Mg4InGaNb2N8 (Pm) by r2SCAN meta-GGA -> volume per atom 13.2 Å³/atom
Ca2BiI (R-3m) by PET-MAD-S 1.6 (machine-learned potential) (remark: without LO-TO splitting) -> maximum zone-center phonon frequency (no LO-TO splitting) 199 cm⁻¹
VMoSi3Ge (Cm), +4.5% biaxial strain in the (100) plane by r2SCAN meta-GGA -> distance from vanadium to the furthest atom in its first coordination sphere 2.722 Å, strain along the (100) plane normal -1.520 %
ordered In0.5Al0.5P0.25Sb0.75 (R3m, no. 160), -2% biaxial strain in the (0001) plane by DFT-LDA -> DOS near EF (about ±0.2 eV) 0.065 states/eV per atom
B3PAsSb (P3m1, no. 156), at 4 GPa by GGA-PBEsol -> computed minimum direct energy gap 1.588 eV
SnHg2TeSSe (P21, no. 4) by GGA-PBEsol (remark: without LO-TO splitting) -> maximum zone-center phonon frequency (no LO-TO splitting) 285 cm⁻¹
TiWIr6 (P4/mmm, no. 123) by r2SCAN+rVV10 -> DOS near EF (about ±0.2 eV) 0.322 states/eV per atom
Na2PbSnCl6 (R3), -2% uniaxial strain along [0001] by PBE0 -> computed VBM–CBM gap 5.00 eV
SrAgGaN (P4/nmm) by DFT-LDA -> DOS near EF (about ±0.2 eV) 0.256 states/eV per atom
ZrGaCd2 (I4/mmm), on the lattice of ZrGaTl2 by GGA-PBEsol -> lowest zone-center optical phonon frequency (negative if imaginary) 66.01 cm⁻¹
Mg2LaCu (F-43m, no. 216) by MACE-MPA-0 (machine-learned potential) (remark: without LO-TO splitting) -> maximum zone-center phonon frequency (no LO-TO splitting) 243 cm⁻¹
cadmium germanium phosphide chalcopyrite, -1% uniaxial strain along [001] by GGA-PBEsol -> volume per atom 22.1 Å³/atom [measured: unstrained CdGeP2 (I-42d): volume 22.15 Å³/atom (diffraction)]
ordered PbSe0.5S0.25Te0.25 (Cmmm, no. 65) by MACE-MPA-0 (machine-learned potential) -> incompressibility 43 GPa
Cs2Cd2SPo2 (C2/m, no. 12) by GGA-PBEsol -> incompressibility 16 GPa
LiO (P42/mnm), at 5 GPa by GGA-PBEsol -> volume per atom 8.8 Å³/atom [measured: LiO (P63/mmc) at ambient pressure: volume 8.37 Å³/atom (diffraction)]
silicon mononitride (Pnnm, no. 58) by AM05 -> one-third of the trace of the high-frequency dielectric tensor 5.272, static refractive index n(0) averaged over directions 2.296 [measured: SiN (phase not stated): refractive index 2.2 (at 1550 nm, LPCVD film, nominal composition)]
LaAuSb (P63mc, no. 186) by HSE06 hybrid DFT -> E_form -1.04 eV per atom
CaLaRu2Sn2 (P4mm, no. 99) by HSE12s -> lowest zone-center optical phonon frequency (negative if imaginary) 86.98 cm⁻¹
ordered Cs1.5Rb0.5NiO2 (Amm2, no. 38) by r2SCAN+rVV10 -> E_form -1.33 eV per atom
Sr2CdO3 (Imm2, no. 44), +0.8% biaxial strain in the (001) plane by DSH -> computed VBM–CBM gap 3.86 eV
LuScAsTe (R3m, no. 160) by LAK -> E_form -1.30 eV per atom
MgLaPt (P4/nmm, no. 129) by BLYP -> DOS near EF (about ±0.2 eV) 0.698 states/eV per atom
InB3N3As (R3m, no. 160) by optB88-vdW -> DOS near EF (about ±0.2 eV) 0.089 states/eV per atom
CePdP (P63/mmc, no. 194) by GGA-PBEsol -> DOS near EF (about ±0.2 eV) 2.705 states/eV per atom, near-EF spin polarization 75.23 %, largest atomic spin magnetic moment 0.733 μ_B